We ran PBEsol on orthorhombic TaAu (space group Cmme) (pressurized to 5 GPa) and found that its volume is 17 Å³ per atom. When KSnH (space group P21/m) is calculated with PBEsol, the volume is 26 Å³ per atom. When trigonal Pt₃Au₂Cu (space group P3̄m1) ([11̄00] axis strained uniaxially by -1.5%) is calculated with r²SCAN, the volume is 15 Å³ per atom. We ran LAK on orthorhombic HgMg₃Te₂Se₂ (space group Cmm2) and found that its volume is 31 Å³ per atom. When rhombohedral YAuS₂ (space group R3̄m) is calculated with LAK, the volume is 27 Å³ per atom. When tetragonal Ba₄SbTe₂I (space group I4/mmm) is calculated with r2SCAN+D3(BJ), the volume is 44 Å³ per atom. When trigonal Hf₂N₂Se (space group P3̄m1) is calculated with r²SCAN, the volume is 15 Å³ per atom. We ran r2SCAN+rVV10 on orthorhombic Ca₆Ni₃PdRh₂ (space group Immm) and found that its volume is 20 Å³ per atom. We ran SevenNet-0 (machine-learned potential) on rhombohedral Hf₃Si₄C₇ (space group R3m) and found that its volume is 13 Å³ per atom. We ran r²SCAN on tetragonal CuHfN₂ (space group I4₁/amd) and found that its volume is 11 Å³ per atom. We ran r2SCAN+D3(BJ) on trigonal ZrSnS₂Te₂ (space group P3m1) ([112̄0] axis strained uniaxially by +1.5%) and found that its volume is 27 Å³ per atom. When monoclinic ZrS₂ (zirconium disulfide) (space group P2₁/m) is calculated with GFN1-xTB (tight binding) (remark: doubtful: it relaxed to a cell whose proportions differ from the given one's by over 8%), the volume is 21 Å³ per atom. We ran LAK on cubic Ni₂AuGa (space group Fm3̄m) and found that its volume is 14 Å³ per atom. Measurements on VPt (P4/mmm) find a volume of 14.08 Å³/atom (diffraction). We ran r²SCAN on tetragonal VPt (space group P4/mmm) and found that its volume is 14 Å³ per atom. When rhombohedral Sc₂N (space group R3̄m) is calculated with r2SCAN+SOC, the volume is 16 Å³ per atom. We ran BEEF-vdW on monoclinic VWGe₄ (space group C2/m) and found that its volume is 15 Å³ per atom. When trigonal Rh₃P₃I₅Br (space group P31m) is calculated with vdW-DF2, the volume is 29 Å³ per atom. When orthorhombic Pt₂Al (space group Cmc2₁) is calculated with EAM (force field) (remark: doubtful: it relaxed to a cell whose proportions differ from the given one's by over 8%), the volume is 15 Å³ per atom. When trigonal RhPI₂ (space group P3m1) is calculated with MACE-MPA-0+D3(BJ) (machine-learned potential), the volume is 26 Å³ per atom. We ran HISS on orthorhombic V₅Ni (space group Cmmm) (pressurized to 3 GPa) and found that its volume is 12 Å³ per atom. When half-Heusler HfPtGe ([001] axis strained uniaxially by +3.6%) is calculated with optB88-vdW, the volume is 20 Å³ per atom. We ran PET-OMat-S (machine-learned potential) on tetragonal Pt₂AgIn (space group P4/mmm) and found that its volume is 17 Å³ per atom. When rhombohedral Y₂Rh₃Ge (space group R3̄m) is calculated with PBEsol, the volume is 17 Å³ per atom. We ran r²SCAN on rhombohedral MgCdZn₂Te₄ (space group R3m) and found that its volume is 31 Å³ per atom. We ran MACE-MPA-0 (machine-learned potential) on trigonal BaSn₂Te₃ (space group P3̄m1) and found that its volume is 37 Å³ per atom. When CsHF (space group C2/m) is calculated with r²SCAN (remark: doubtful), the volume is 24 Å³ per atom. In the lab, unstrained TmBi2O4Br (P4/mmm) shows a volume of 16.95 Å³/atom (diffraction). We ran MACE-MPA-0 (machine-learned potential) on tetragonal TmBi₂O₄Br (space group P4/mmm) (-0.75% biaxial strain parallel to (001)) and found that its volume is 17 Å³ per atom. We ran r²SCAN on Rb2YBiTe4 (space group P2/m) and found that its volume is 38 Å³ per atom. We ran HSE06+D3(BJ) on rhombohedral ZnSnS₃ (space group R3̄) and found that its volume is 20 Å³ per atom. In the lab, ZnO (P63mc) shows a volume of 11.80 Å³/atom (diffraction). We ran LDA on wurtzite ZnO (space group P63mc) and found that its volume is 12 Å³ per atom. We ran PBEsol on monoclinic ordered ZnSe₀.₇₅Te₀.₂₅ (space group Cm) and found that its volume is 24 Å³ per atom. We ran r²SCAN on hexagonal Sc₃Sn (space group P6₃/mmc) and found that its volume is 23 Å³ per atom.